In₃ScO₆ (R3̄, No. 148), at the lattice parameters of Y₃ScO₆ by hybrid DFT (HSE06) => calculated direct gap E_g,dir 3.049 eV
InBi (F-43m) by DFT-PBEsol => mean density of states in a window of roughly ±0.4 eV centred on E_F 0.137 states/eV per atom, max. Γ phonon freq. (computed cell) 141.5 cm^-1
RbLiSnCl₆ (P312, No. 149), pressurized to 1 GPa by DFT (r2SCAN) => V/N 28.4 Å3/atom
BaSrCuAg (F-43m) by PET-OMat-S (machine-learned potential) => B_0 26 GPa
ScAlN₂ (P4/mmm, No. 123), biaxial ε_∥ = +1.6%, (001) plane by PET-MAD-S 1.6 (machine-learned potential) => V/N 10.2 Å3/atom
CaZrTiPt₂ (I4̄m2, No. 119) by hybrid DFT (HSE06) => V/N 21.6 Å3/atom
Hf2TiGeC4 (P3m1) by DFT-PBEsol => elastic stiffness c33 211.6 GPa, elastic stiffness c44 41.83 GPa, polycrystalline Poisson's ratio ν (Hill average) 0.362, polycrystalline longitudinal elastic wave velocity v_l 5.375 km/s, speed of sound (shear waves, polycrystal) 2.503 km/s, Debye characteristic temperature from elastic data 347.8 K
wurtzite BeSe, biaxial ε_∥ = +1.5%, (112̄0) plane by DFT (r2SCAN) => perpendicular strain ε_⊥ along the (112̄0) normal -0.665 %
SrMg₅ (P6/mmm, No. 191) by AM05 => B_0 31 GPa
Na₂SrSnBr₆ (R3, No. 146) by DFT (r2SCAN) => V/N 33.2 Å3/atom
KNaTeBr₂Cl₄ (C2, No. 5) by r2SCAN+D3(BJ)-ATM => V/N 31.9 Å3/atom
OI2 (I41/amd) by DFT (LDA) (remark: doubtful) => V/N 24.6 Å3/atom
CuAl2Se4 (P-42m) by DFT-PBEsol => B_0 46 GPa
WNi3MgZn (I4/mmm) by MS-B86bl => mean density of states in a window of roughly ±0.4 eV centred on E_F 0.529 states/eV per atom, ΔH_mix relative to WNi₃Zn₂ (P4/mmm) and WNi₃Mg₂ (P4/mmm) -19.24 meV per atom
PdCuMg2 (P4/mmm) by DFT-PBEsol => B_0 91 GPa
Ba4AsBr2Cl3 (Imm2) by mTASK => calculated energy gap 3.34 eV
Cs₂LiAlCl₆ (Fm3̄m, No. 225), biaxial ε_∥ = +1.5%, (111) plane by vdW-DF-cx => strain-induced change in total energy 2.170 meV per atom, average in-plane stress (tensile positive) 0.896 GPa
CdZn₄S₃Te₂ (R3m, No. 160), pressurized to 2 GPa by hybrid DFT (HSE06) => a 4.061 Å, lattice parameter c 49.95 Å, ρ 5.066 g/cm³, mean nearest-neighbor separation 2.399 Å, shortest Te–X distance (X in the first shell) 2.564 Å, longest center-to-vertex distance in the Te coordination polyhedron 2.784 Å
PdGe2TeS4Se (P1), on the lattice of PdPt2TeS4Se by HLE17 => calculated energy gap 0.00 eV
TiPt₂ (Cmcm, No. 63) by hybrid DFT (HSE06) => calculated energy gap 0.00 eV
TiO₂(B), +1% uniaxial strain parallel to [001] by DFT-PBEsol => calculated direct gap E_g,dir 2.992 eV; vs experiment: unstrained TiO2 (anatase, I41/amd): smallest direct gap 3.98 eV (experiment quoted from earlier work)
NiSbO₂ (C222₁, No. 20) by DFT (r2SCAN) => V/N 13.6 Å3/atom
zinc-blende CdTe (F-43m), +3% uniaxial strain along [110] by PBEsol+D3(BJ) => strain-induced change in total energy 3.419 meV per atom, σ (uniaxial, tension positive) 1.119 GPa
AuBO₂ (Fmmm, No. 69) by HSE12s => frequency of the lowest Γ-point optical mode (negative values denote imaginary frequencies) 87.46 cm^-1
WAl₂ (Cmcm, No. 63), pressurized to 3 GPa by hybrid DFT (HSE06) => frequency of the lowest Γ-point optical mode (negative values denote imaginary frequencies) 131.7 cm^-1
NaMnCl₃ (R3̄, No. 148) by DFT (r2SCAN) => E_f -1.82 eV per atom; vs experiment: formation enthalpy -214.5 kcal/mol (298 K, solution calorimetry)
Ca₂SiGeO₆ (Fm3̄m, No. 225) by MS0 => calculated energy gap 2.65 eV
NbNiPd (I4mm, No. 107) by SCAN+rVV10 => E_f -0.33 eV per atom
Hg₂Zn₃S₂Te₃ (R3m, No. 160), biaxial ε_∥ = +1%, (101̄0) plane by Stillinger-Weber (force field) => V/N 26.9 Å3/atom
TaMoSe₂Te₂ (P3m1, No. 156), biaxial ε_∥ = -0.8%, (0001) plane by rVV10 => frequency of the lowest Γ-point optical mode (negative values denote imaginary frequencies) 18.98 cm^-1
Ag3TiF7 (Cm) by hybrid DFT (HSE06) => calculated direct gap E_g,dir 3.667 eV
Li2TlInI4 (P2/m) by MACE-MPA-0 (machine-learned potential) (remark: without LO-TO splitting) => highest-frequency Γ mode without LO–TO splitting 178 cm^-1